Computed values

B12 Nb1 (Fm-3m) | PET-OMat-S (machine-learned potential) | heat of formation -0.03 eV per atom
Bi1 I1 Se1 (P21/m) | DFT-LDA | heat of formation -0.58 eV per atom; vs measured: Bi1 I1 Se1 (Pnma): formation enthalpy -103 kJ/mol (at 298 K, by electromotive force measurements)
Ag3TeS3F (R3m) | PBEsol+D3 | heat of formation -0.31 eV per atom
Ge2 S3 Sn1 (Pmmn) | DFT (PBEsol) | heat of formation -0.32 eV per atom